Calculated properties

formula & symmetry & system & theory & remark & average volume per atom [Å³/atom] & lab value \\
\hline
titanite-type CaSi$_{2}$O$_{5}$ & - & - & SevenNet-l3i5 (machine-learned potential) & - & 10.4 & volume = 10.00 Å³/atom (diffraction) \\
RbCsBr$_{2}$F$_{2}$ & #107 & P = 3 GPa & HSE & - & 26.3 & - \\
B$_{5}$N$_{3}$PAs & #44 & - & GFN1-xTB (tight binding) & - & 8.4 & - \\
Ti$_{2}$InSi (titanium indium silicide) & #123 & - & PET-OMat-S (machine-learned potential) & - & 17.0 & - \\
AlBP$_{2}$ & #156 & under uniaxial strain of +1% in the [1$\bar{1}$00] direction & r²SCAN & - & 16.1 & - \\
BeCuAgSnTe4 & I-4 & - & r²SCAN & - & 28.6 & - \\
Al$_{2}$In$_{2}$N$_{3}$Sb & #8 & - & PET-MAD-S 1.6 (machine-learned potential) & - & 16.8 & - \\
Ru-Ir compound Ru$_{3}$Ir & #187 & - & OFR2 & - & 13.6 & - \\
B3 CaO & - & - & r²SCAN & - & 17.7 & CaO (Fm-3m): volume = 13.97 Å³/atom (293 K, diffraction) \\
CaCrO4 & I41/amd & at 2.5 GPa & GGA-PBEsol & - & 13.1 & CaCrO4 (I41/amd) at ambient pressure: volume = 13.89 Å³/atom (diffraction) \\
Ca2Mg3Ag & R-3m & - & optPBE-vdW & - & 26.1 & - \\
ordered MoSe$_{0.25}$Te$_{1.75}$ & #8 & - & rev-vdW-DF2 & - & 25.8 & - \\
cubic ZrCaF$_{6}$ & - & +0.8% equibiaxial strain in (001) & GGA-PBEsol & - & 19.6 & - \\
MgZrTiO5 & Cmc21 & - & rigid-ion Morse (force field) & - & 12.7 & - \\
Sc-Ni-Ir compound Sc$_{2}$NiIr & #65 & - & GGA-PBEsol & doubtful: it relaxed to a cell whose proportions differ from the given one's by over 8% & 15.8 & - \\
NaInSnF$_{6}$ (sodium indium tin fluoride) & #149 & +1% equibiaxial strain in (0001) & WC & - & 18.0 & - \\
La$_{2}$Au$_{3}$Sb (lanthanum gold antimonide) & #25 & - & r²SCAN & - & 25.8 & - \\
In$_{4}$PAs$_{2}$Sb & #82 & - & PET-OMAD-S (machine-learned potential) & - & 29.0 & - \\
HP1-SiS$_{2}$ & #14 & under uniaxial strain of +2.4% in the [010] direction & r2SCAN+D3(BJ) & - & 23.0 & unstrained SiS2 (I-42d): volume = 21.34 Å³/atom (diffraction) \\
Pt-Ag compound PtAg$_{3}$ & #221 & +2% equibiaxial strain in (111) & HSE & - & 17.2 & - \\
Ir-Pt-Cu-Ga compound IrPtCuGa & #216 & - & PET-OMAD-S (machine-learned potential) & - & 13.4 & - \\
YTlSSe & P-6m2 & - & r²SCAN & - & 27.6 & - \\
Fe-Rh-In compound FeRh$_{2}$In & #166 & +2% equibiaxial strain in (0001) & GGA-PBEsol & not the ground state & 15.0 & - \\
GdSnN (gadolinium tin nitride) & #129 & P = 0.5 GPa & r²SCAN & - & 22.2 & - \\